crystal, symmetry, system, method, remark, result, experiment
Sc₂SnAs, "R-3m, no. 166", -, LAK, -, calculated bandgap energy 0.00 eV, -
ordered Co₂Ge₀.₅Si₀.₅, "P4/mmm, no. 123", -, r2SCAN, doubtful, E_form 0.11 eV atom⁻¹, -
Cu2ZnGeTe4, I-42m, -0.75% uniaxial strain along [100], PBEsol, without LO-TO splitting, highest-frequency Γ mode without LO–TO splitting 221 cm^-1, -
CaLa2CoNi, Pm, -, HSEsol, doubtful: this method may have relaxed the cell to another structure than the given one, mixing energy relative to CaLa₂Ni₂ and CaLa₂Co₂ in the Cmmm structure 14.81 meV/atom, -
InNbO4, Cmcm, -, vdW-DF-C09, -, calculated E_g^dir 3.490 eV, -
Bi₂OS₂, "P4/nmm, no. 129", -3% (110) biaxial strain, rVV10, -, cell volume per atom 21.7 Å³/atom, -
Ca3S2Te, P-3m1, -, TASK, -, CBM effective mass 0.42 mₑ, -
FeGe₂, "I4/mcm, no. 140", -, PBEsol+SOC, -, electronic density of states near the Fermi level (within about 0.2 eV) 0.500 states/eV per atom; highest spin moment of any atom 1.333 μB; maximum magnitude of the site-projected orbital moment 0.023 μB, ordered moment 1.2 μB (for Fe)
FePd₃, "R-3m, no. 166", -, PBEsol, -, electronic density of states near the Fermi level (within about 0.4 eV) 1.029 states/eV per atom; spin polarization near the Fermi level -52.38 %; highest spin moment of any atom 3.305 μB, "FePd3 (ordered AuCu3 type, Pm-3m): ordered moment 2.73 μB (for Fe)"
HgAlPSe, "R3m, no. 160", -, BEEF-vdW, -, orientationally averaged effective hole mass (harmonic average) 0.150 mₑ, -
CsRbSn₂O₃, "R-3m, no. 166", under 6 GPa pressure, GW (G₀W₀@HSE06), -, calculated E_g^dir 1.737 eV, -
HfCoGe₂Si₂, "R3m, no. 160", -, SevenNet-l3i5 (machine-learned potential), -, cell volume per atom 16.6 Å³/atom, -
fcc Ir, -, "uniaxial ε_[110] = +1.6%, ε_⊥ = 0", vdW-DF-cx, -, "electronic density of states near the Fermi level (within about 0.2 eV) 0.956 states/eV per atom; mean Fermi speed 7.600 10⁵ m/s; Drude ħω_p (rms average over x, y and z) 10.44 eV; orientationally averaged ρλ figure of merit 3.727 10⁻¹⁶ Ω m²; strain-induced change in total energy 7.637 meV/atom; uniaxial stress (tension positive) 10.70 GPa", "Ir (Fm-3m): product of resistivity and mean free path 3.8 10⁻¹⁶ Ω m² (film, 295 K, by Fuchs' model, Fuchs-Sondheimer fit of resistivity against thickness)"
Hf2NbC3, P-3m1, "+1.6% uniaxial strain along [0001], other dimensions held", r2SCAN, -, lowest zone-center optical phonon frequency (negative if imaginary) 111.1 cm^-1, -
ordered Mg₀.₇₅Cd₀.₂₅O, "R-3m, no. 166", -, LDA, -, "C33 336.3 GPa; C44 98.95 GPa; VRH Poisson's ratio 0.235; speed of sound (longitudinal, polycrystalline) 7.731 km s⁻¹; speed of sound (shear waves, polycrystal) 4.550 km s⁻¹; Debye temperature derived from elastic moduli 696.5 K", -
Ti₂VNi, "P4/mmm, no. 123", -, HISS, -, calculated bandgap energy 0.00 eV, -